{"formula": "BaFeS2O8", "sg": "P-3, trigonal", "case": "neutral copper interstitial defect (Cu(i)), 36-atom cell, chemical potentials of the pure elements", "xc": "r²SCAN+rVV10", "remark": "doubtful: it includes the strain energy of another functional's geometry", "ΔEf [eV]": 3.00}
{"formula": "ordered Sn0.75Si0.25O2", "sg": "Immm, orthorhombic", "case": "neutral vacancy on the tin sublattice (V(Sn)) (site 1 of 2), 36-atom host supercell", "xc": "r²SCAN+D3(BJ)", "net spin magnetisation per cell [μ_B]": 4, "largest on-site spin moment [μ_B]": 0.600}
{"formula": "GaAl2N2As", "sg": "P1, triclinic", "case": "substitutional cadmium impurity at the gallium site (Cd(Ga)) (site 1 of 2), 1 out of 8", "xc": "DFT (r2SCAN)", "DOS near EF (about ±0.4 eV) [states/eV per atom]": 0.055}
{"formula": "TaPdZn2", "sg": "P4/mmm", "xc": "HSE12", "DOS near EF (about ±0.2 eV) [states/eV per atom]": 0.260, "Fermi-surface average of vF [10⁵ m/s]": 7.479}
{"formula": "NbRh4Al5", "sg": "P4/mmm", "xc": "PET-MAD-S 1.6 (machine-learned potential)", "remark": "without LO-TO splitting", "highest optical phonon frequency at Γ [cm-1]": 399}
{"formula": "Rb2P2MnS6(010) surface", "sg": "P2_1/c, monoclinic", "case": "film thickness 18.3 Å", "xc": "GAM", "largest on-site spin moment [μ_B]": 4.479}
{"formula": "CdMgZn4Te6", "sg": "Cm, monoclinic", "xc": "DFT-PBEsol", "hole conductivity effective mass (directional harmonic mean) [m_e]": 0.258, "ΔE_mix vs. Cm CdZn5Te6 and Cm CdMg5Te6 [meV per atom]": 10.33}
{"formula": "MgCu2TiS4", "sg": "I-4, tetragonal", "xc": "hybrid DFT (HSE06)", "heat of formation [eV per atom]": -1.03}
{"formula": "Nb3S4", "sg": "P63/m", "case": "Te substituting for S (6-fold site), 1 in 16", "xc": "DFT (LDA)", "remark": "doubtful: it includes the strain energy of another functional's geometry", "ΔE_sub [eV]": 3.07}
{"formula": "CdSbP(100) surface", "sg": "C2, monoclinic", "case": "film thickness 8.8 Å", "xc": "HISS", "electron affinity (EA) [eV]": 4.01}
{"formula": "MgCu8In3", "sg": "P3m1, trigonal", "case": "substitutional germanium impurity at the indium site (Ge(In)) (next to 12 Cu, 3 In and 1 Mg), 1 out of 9", "xc": "DFT (r2SCAN)", "DOS near EF (about ±0.4 eV) [states/eV per atom]": 0.233}
{"formula": "CaRuIrSi2", "sg": "I-4m2", "case": "neutral Ca vacancy, 25-atom cell", "xc": "DFT-PBEsol", "DOS near EF (about ±0.4 eV) [states/eV per atom]": 0.415}
{"formula": "CuNi5Te8", "sg": "I-4m2", "case": "neutral Ni vacancy (4-fold site), 28-atom cell, from the pure elements", "xc": "AM05", "remark": "doubtful: it includes the strain energy of another functional's geometry", "ΔEf [eV]": 0.28}
{"formula": "ReB2-type RuB2", "experiment": "RuB2 (Pmmn): volume = 8.97 Å³/atom (diffraction)", "xc": "DFT (r2SCAN)", "average volume per atom [Å³ per atom]": 8.9}
{"formula": "Rb2CdZn2O4(110) surface", "sg": "C2/m, monoclinic", "case": "film thickness 6.5 Å", "xc": "r²SCAN+D4", "E_vac − E_VBM [eV]": 4.23}
{"formula": "Ta3Mo2", "sg": "I4/mmm, tetragonal", "xc": "DFT-PBEsol", "DOS near EF (about ±0.4 eV) [states/eV per atom]": 0.879}
{"formula": "InGa5As4Sb2", "sg": "Pmm2, orthorhombic", "case": "substitutional zinc impurity at the gallium site (Zn(Ga)) (site 3 of 5), 1 out of 10", "xc": "DFT-PBEsol", "calculated energy gap between occupied and unoccupied states [eV]": 0.000}
{"formula": "Ti4WGe3(101) surface", "sg": "I4/mcm, tetragonal", "case": "film thickness 11.3 Å", "xc": "EV93", "DOS near EF (about ±0.2 eV) [states/eV per atom]": 0.883}
{"formula": "Ca2Pt3InGa4", "sg": "P-4m2", "case": "neutral Pt-on-Ga antisite (site 1 of 3), 30-atom cell, from the pure elements", "xc": "MACE-MPA-0 (machine-learned potential)", "ΔEf [eV]": 0.58}
{"formula": "kesterite Cu2ZnGeTe4", "case": "substitutional palladium impurity at the copper site (Pd(Cu)) (site 2 of 2), 1 out of 8", "xc": "DFT-PBEsol", "ΔE_sub [eV]": 0.01}
{"formula": "MgV2O4", "sg": "I4_1/amd, tetragonal", "case": "substitutional copper impurity at the magnesium site (Cu(Mg)), 1 out of 4", "xc": "PBEsol+DMFT", "remark": "not the ground state", "largest screened d-shell local moment in the paramagnetic phase [μ_B]": 1.792, "largest instantaneous d-shell magnetic moment [μ_B]": 2.073}
{"formula": "Ge2Te3", "case": "substitutional aluminum impurity at the germanium site (Al(Ge)) (4-fold site) in a sheet, 25% Al-doped", "xc": "DFT-PBEsol", "DOS near EF (about ±0.4 eV) [states/eV per atom]": 0.498}
{"formula": "ZrNb2P", "sg": "Cmcm", "xc": "DFT (r2SCAN)", "unit cell dimension a [Å]": 3.538, "b-axis length [Å]": 9.981, "unit-cell edge length c [Å]": 8.022}
{"formula": "Ti2FeAl3", "sg": "P63/mmc", "case": "Mn substituting for Fe, 25% Mn", "xc": "DFT-PBEsol", "remark": "doubtful: the cells may be in different spin or electronic states, so their differences needn't come from the stated change", "near-EF spin polarization [%]": 1.41, "net spin magnetisation per cell [μ_B]": 0.948, "largest on-site spin moment [μ_B]": 1.325}
{"formula": "AgZnPSO3", "sg": "P1, triclinic", "xc": "DFT (LDA)", "remark": "doubtful: it includes the strain energy of another functional's geometry", "ΔE_mix vs. I-4 AgZnPO4 and I-4 AgZnPS4 [meV per atom]": -15.70}
{"formula": "Y4AuAl3", "sg": "P4/mmm", "case": "neutral Y interstitial, 32-atom cell", "xc": "HISS", "remark": "doubtful", "DOS near EF (about ±0.4 eV) [states/eV per atom]": 0.476}
{"formula": "PtCu4Ni2", "sg": "P-1, triclinic", "xc": "DFT-PBEsol", "heat of formation [eV per atom]": -0.04}
{"formula": "1T-HfTe2", "case": "substitutional potassium impurity at the hafnium site (K(Hf)), 1 out of 9", "xc": "r²SCAN+rVV10", "ΔE_sub [eV]": 3.18}
{"formula": "TiSi2NbC4", "sg": "P3m1, trigonal", "case": "neutral oxygen interstitial defect (O(i)), 32-atom cell, chemical potentials of the pure elements", "xc": "hybrid DFT (HSE06)", "remark": "doubtful: it includes the strain energy of another functional's geometry", "ΔEf [eV]": -1.54}
{"formula": "CuAu-type LiBi", "xc": "AM05", "DOS near EF (about ±0.4 eV) [states/eV per atom]": 0.334}
{"formula": "WCrCo2", "sg": "P4/mmm, tetragonal", "case": "substitutional hafnium impurity at the tungsten site (Hf(W)), 1 out of 8", "xc": "DFT-PBEsol", "DOS near EF (about ±0.4 eV) [states/eV per atom]": 0.996}
{"formula": "U2PN2", "sg": "I4/mmm, tetragonal", "xc": "hybrid DFT (HSE06)", "calculated band gap [eV]": 0.00}